DFT results

magnesium cadmium zinc telluride Mg3Cd2ZnTe6 [P-4m2, #115], uniaxial [001] strain of +1.5%; r²SCAN; V/N: 33.4 Å^3/atom
intermetallic Ru3Co2 [I4/mmm, #139], uniaxial [001] strain of -1.2%; GGA-PBEsol; mean density of states in a window of roughly ±0.2 eV centred on E_F: 1.317 states/eV per atom; spin polarization around the Fermi energy: -7.85 %; highest spin moment of any atom: 1.198 Bohr magnetons; E_MCA (positive: easy axis, negative: easy plane): -0.051 meV atom⁻¹; uniaxial magnetocrystalline anisotropy constant K_u (positive for easy axis): -0.673 MJ/m³; orbital magnetic moment of the most magnetic element: 0.048 Bohr magnetons
RbVN2 [Fd-3m]; GGA-PBEsol (remark: doubtful); total (electronic + ionic) dielectric constant: 77.7
CePt2Al3 [P6/mmm]; r²SCAN; E_form: -1.04 eV/atom
TiCrIrZn [F-43m]; GGA-PBEsol; total magnetic moment per atom: 0.73 μ_B/atom
tantalum molybdenum sulfide TaMo3S8 [Imm2, #44], pressurized to 3 GPa; r²SCAN+D3(BJ); a-axis length: 3.198 Å; b-axis lattice constant: 23.19 Å; c: 5.543 Å; mass per unit volume: 5.861 g/cm3; mean nearest-neighbor separation: 2.401 Å; mean distance between the molybdenum site and the 6 closest atoms: 2.399 Å
Ca2CoOsO6 [I4/m]; AM05; total magnetic moment per atom: 0.39 μ_B/atom [lab value: Ca2CoOsO6 (P21/c): saturation moment per atom 0.177 μB (powder, 5 K, SQUID hysteresis loop to 5 T)]
ordered In0.5Ga0.5P [Pmm2, #25]; WC; mean density of states in a window of roughly ±0.2 eV centred on E_F: 0.357 states/eV per atom; average Fermi velocity: 10.18 10⁵ m/s
lithium barium copper arsenide LiBa2CuAs2 [P-6m2, #187]; r²SCAN; E_form: -1.04 eV/atom
FeIr8 [I4/mmm], +2% biaxial strain in the (001) plane; r²SCAN; out-of-plane strain normal to (001): -1.673 %
palladium indium fluoride PdInF6 [P2/c, #13]; r²SCAN; E_form: -2.09 eV/atom
intermetallic Ni3Ir2PtCu9 [Cm, #8]; r²SCAN; mean density of states in a window of roughly ±0.4 eV centred on E_F: 0.560 states/eV per atom; spin polarization around the Fermi energy: -28.87 %; highest spin moment of any atom: 0.798 Bohr magnetons